In experiments on unstrained Cl3FeRb (P63/mmc), the ordered moment is 2 μB (for Fe, 1.6 K, neutron powder diffraction). When Cl$_3$FeRb [P6$_3$/mmc, #194] ((0001) in-plane biaxial strain of +1%) is calculated with r²SCAN, the largest spin moment on one atom is 3.546 μB, the energy relative to the unstrained cell is 0.725 meV/atom and the mean in-plane stress, positive in tension is 0.406 GPa. We ran DFT-LDA on HfPtS$_2$Se$_2$ [P2/m, #10] and found that its volume is 20.7 Å³/atom.